Simulation summary

formula  space group  case  theory  remark  result  observed
RuPtO4  Cmmm  +1.5% uniaxial strain along [010]  GGA-PBEsol  -  mean atomic volume 10.7 Å^3/atom  -
Sr2Pb2O3S  Fmm2  +1.6% biaxial strain in the (001) plane, other dimensions held  HSE06@PBE  -  theoretical band gap 1.23 eV  -
Ge1 Ni1 Ru1 Si1  Pmn2₁  uniaxial strain ∥ [100]: -2%  r²SCAN  -  longest center-to-vertex distance in the Ge coordination polyhedron 2.703 Å; mean ε_trans 0.517 %  -
Mo1 N6 Ti3 V2  Pmm2  -  GGA-PBEsol  -  mean atomic volume 9.1 Å^3/atom  -
As2 Os1  Pnnm  keeping the FeAs₂ lattice  MACE-MPA-0+D3(BJ) (machine-learned potential)  -  Hill-averaged shear modulus GH 159.6 GPa; Young's modulus (Voigt–Reuss–Hill average) 421.2 GPa; Voigt-Reuss-Hill Poisson ratio ν_VRH 0.320; longitudinal sound velocity vl (polycrystalline) 6.780 km/s; polycrystalline transverse sound velocity 3.490 km/s; θD^el 478.6 K  -
Cu1 Mn1 Sb1  I-4m2  uniaxial strain ∥ [001]: -2%  GGA-PBE  -  electronic DOS in a window of about ±0.4 eV centered on the Fermi energy 0.392 states/eV per atom; largest single-site spin moment (m_max) 3.721 μ_B  unstrained Cu1 Mn1 Sb1 (cubic, F-43m): ordered moment 3.9 μB (for Mn, 4.2 K)
Zn4InScO7  P63/mmc  -  r²SCAN  -  Hill-averaged shear modulus GH 51.13 GPa; Young's modulus (Voigt–Reuss–Hill average) 138.1 GPa; elastic constant C11 237.7 GPa; elastic constant C12 147.0 GPa; elastic constant C13 95.56 GPa  -
In1 P1 Pd5  P4/mmm  -  r²SCAN  doubtful: it includes the strain energy of another functional's geometry  E_f -0.60 eV/atom  -
Mo1 Nb1 Se8 W2  Imm2  at p = 3 GPa  DFT-LDA  -  mean atomic volume 18.9 Å^3/atom  -
Al7 As5 P2  R3m  -  DFT-LDA  -  theoretical smallest direct gap 2.128 eV  -
Al1 Ga2 P3  P6₃mc  -  PBEsol+D3(BJ)  -  theoretical band gap 1.30 eV  -
Ge1 N4 Si2  Pm  -  GFN1-xTB (tight binding)  -  mean atomic volume 11.8 Å^3/atom  -
HfZrTi2O8  C222  -  WC  -  theoretical band gap 2.21 eV  -
Pt2 S6 Sn1  P-31m  biaxially strained by -2% in the (0001) plane  PBE+D3(BJ)  doubtful  static relative permittivity 13.5  -
rock-salt potassium bromide  -  -  DFT-LDA  -  bulk modulus B 21 GPa  bulk modulus 14.8 GPa (NaCl structure, 298 K, adiabatic)
alpha-Zr  P63/mmc  -  WC  -  mean atomic volume 22.5 Å^3/atom  volume 23.28 Å³/atom (diffraction)